1. GaCuPCl (I2$_{1}$2$_{1}$2$_{1}$): PBE lattice parameter along the a axis 5.649 angstrom, cell length b 5.789 angstrom, c lattice constant 10.73 angstrom
2. RuIn (Pm$\bar{3}$m), $\mathrm{Hf_{In}}$ center, 1 out of 16: PBEsol lattice parameter along the a axis 3.183 angstrom, mean dopant-site bond length (CN = 8) 2.764 angstrom, per-atom volume change ΔV/V$_{0}$ 0.022 %
3. cubic barium zirconate (Pm$\bar{3}$m), $\mathrm{Hf_{Zr}}$ center, 1 out of 8: LDA lattice parameter along the a axis 4.157 angstrom, mean dopant-site bond length (CN = 6) 2.066 angstrom, per-atom volume change ΔV/V$_{0}$ -0.297 %
4. Zn$_{4}$MgO$_{5}$ (Cm): PBE lattice parameter along the a axis 10.84 angstrom, cell length b 3.276 angstrom, c lattice constant 8.000 angstrom
5. AlMo$_{3}$ (Immm): r2SCAN lattice parameter along the a axis 3.177 angstrom, cell length b 4.409 angstrom, c lattice constant 8.793 angstrom, density 8.489 g cm⁻³, average nearest-neighbor distance ⟨d$_{NN}$⟩ 2.656 angstrom, average distance from Mo to its 8 nearest neighbors 2.704 angstrom [expt.: AlMo3 (Pm-3n): density 8.619 g/cm³ (X-ray)]
6. PtSnSe$_{4}$ (P2/m), $\mathrm{Zr_{Sn}}$ center, 1 out of 4: r²SCAN+D3(BJ) lattice parameter along the a axis 5.857 angstrom, cell length b 3.775 angstrom, c lattice constant 6.435 angstrom, mean dopant-site bond length (CN = 6) 2.702 angstrom, per-atom volume change ΔV/V$_{0}$ 0.270 %
7. trigonal selenium: PBE+D3(BJ) lattice parameter along the a axis 4.039 angstrom, c lattice constant 5.135 angstrom, density 5.422 g cm⁻³, average nearest-neighbor distance ⟨d$_{NN}$⟩ 2.445 angstrom, average distance from Se to its 2 nearest neighbors 2.445 angstrom [expt.: a = 4.364, c = 4.959 Å (trigonal A8, 298 K), density 4.82 g/cm³ (298 K)]
8. TiHfN$_{2}$ (P4/nmm), $\mathrm{C_{N}}$ center (next to 5 Hf and 1 Ti), 12.5% C doping: r2SCAN lattice parameter along the a axis 3.127 angstrom, c lattice constant 8.807 angstrom, mean dopant-site bond length (CN = 6) 2.230 angstrom, per-atom volume change ΔV/V$_{0}$ 0.893 %
9. hafnium oxysulfide (HfOS) (P2$_{1}$3), $\mathrm{F_{O}}$ center, 1 out of 8: PBEsol lattice parameter along the a axis 5.662 angstrom, mean dopant-site bond length (CN = 3) 2.202 angstrom, per-atom volume change ΔV/V$_{0}$ 0.741 %
10. TiTa$_{3}$C$_{4}$ (C2/m): PBEsol lattice parameter along the a axis 10.34 angstrom, cell length b 3.121 angstrom, c lattice constant 5.401 angstrom, β angle of the conventional unit cell 100.1 degrees
11. SiSn (Pmma): LDA lattice parameter along the a axis 4.138 angstrom, cell length b 4.213 angstrom, c lattice constant 5.966 angstrom, density 4.687 g cm⁻³, average nearest-neighbor distance ⟨d$_{NN}$⟩ 2.490 angstrom, shortest distance between non-H atoms 2.410 angstrom
12. Mn$_{3}$MgLi$_{2}$O$_{8}$ (R$\bar{3}$m): PBE lattice parameter along the a axis 5.769 angstrom, c lattice constant 14.68 angstrom, density 3.897 g cm⁻³, average nearest-neighbor distance ⟨d$_{NN}$⟩ 1.928 angstrom, average distance from Li to its 3 nearest neighbors 1.920 angstrom
13. hexagonal close-packed lead: PBEsol lattice parameter along the a axis 3.440 angstrom, c lattice constant 5.854 angstrom, density 11.47 g cm⁻³, average nearest-neighbor distance ⟨d$_{NN}$⟩ 3.440 angstrom, shortest interatomic distance 3.440 angstrom [expt.: a = 3.48, c = 5.59 Å (diffraction); Pb (Fm-3m): density 11400 kg/m³, or 11.4 g/cm³ (annealed)]
14. Bi$_{2}$Sn$_{2}$Ni$_{3}$ (C2/m): PBEsol lattice parameter along the a axis 12.48 angstrom, cell length b 4.086 angstrom, c lattice constant 5.354 angstrom, density 10.39 g cm⁻³, average nearest-neighbor distance ⟨d$_{NN}$⟩ 2.611 angstrom, β angle of the conventional unit cell 103.2 degrees
15. WThB$_{4}$ (Cmmm), $\mathrm{La_{Th}}$ center, 1 out of 4: r2SCAN lattice parameter along the a axis 7.531 angstrom, cell length b 9.682 angstrom, c lattice constant 3.757 angstrom, mean dopant-site bond length (CN = 18) 2.927 angstrom, per-atom volume change ΔV/V$_{0}$ 0.404 %
16. Mo$_{2}$WNbS$_{8}$ (P1): r²SCAN+D3(BJ) lattice parameter along the a axis 3.213 angstrom, cell length b 5.571 angstrom, c lattice constant 12.62 angstrom
17. lithium iron nitride (Li$_{3}$FeN$_{2}$) (C2/c), $\mathrm{Cu_{Li}}$ center (next to 2 Fe, 4 Li and 4 N), 1 out of 12: PBE lattice parameter along the a axis 6.724 angstrom, cell length b 9.549 angstrom, c lattice constant 4.683 angstrom, mean dopant-site bond length (CN = 10) 2.276 angstrom, per-atom volume change ΔV/V$_{0}$ 1.544 %
18. wurtzite BP (P63mc): PBEsol lattice parameter along the a axis 3.180 angstrom, c lattice constant 5.275 angstrom, density 3.004 g cm⁻³, average nearest-neighbor distance ⟨d$_{NN}$⟩ 1.952 angstrom, average distance from P to its 4 nearest neighbors 1.958 angstrom [expt.: BP (cubic, F-43m): density 2.97 g/cm³ (theoretical density)]
19. YAl2Ge2 (P-3m1): PBEsol lattice parameter along the a axis 4.225 angstrom, c lattice constant 6.562 angstrom [expt.: a = 4.205, c = 6.699 Å (diffraction)]
20. CoFe$_{4}$ (C2/m): PBEsol (remark: doubtful) lattice parameter along the a axis 8.014 angstrom, cell length b 2.416 angstrom, c lattice constant 5.921 angstrom, density 9.392 g cm⁻³, average nearest-neighbor distance ⟨d$_{NN}$⟩ 2.404 angstrom, β angle of the conventional unit cell 119.4 degrees
21. 2H-tin disulfide, $\mathrm{N_{S}}$ center, biaxial ε$_{∥}$ = +1.6% on (0001), doping level 1/18: PBE+D3(BJ) lattice parameter along the a axis 3.728 angstrom, c lattice constant 5.653 angstrom, mean dopant-site bond length (CN = 3) 2.222 angstrom, per-atom volume change ΔV/V$_{0}$ -1.104 %
22. Ti5Sn3 (P63/mcm): PBEsol lattice parameter along the a axis 7.978 angstrom, c lattice constant 5.373 angstrom [expt.: a = 8.049, c = 5.454 Å (D8_8, Mn5Si3 type)]
23. WHfN$_{2}$ (Pmm2), $\mathrm{S_{N}}$ center (next to 4 Hf and 2 W), 1 out of 16: PBEsol lattice parameter along the a axis 2.895 angstrom, cell length b 2.959 angstrom, c lattice constant 5.141 angstrom, mean dopant-site bond length (CN = 6) 2.341 angstrom, per-atom volume change ΔV/V$_{0}$ 2.741 %
24. gallium phosphide (GaP): PBE lattice parameter along the a axis 5.502 angstrom [expt.: a = 5.45 Å (zincblende, table headed low temperature)]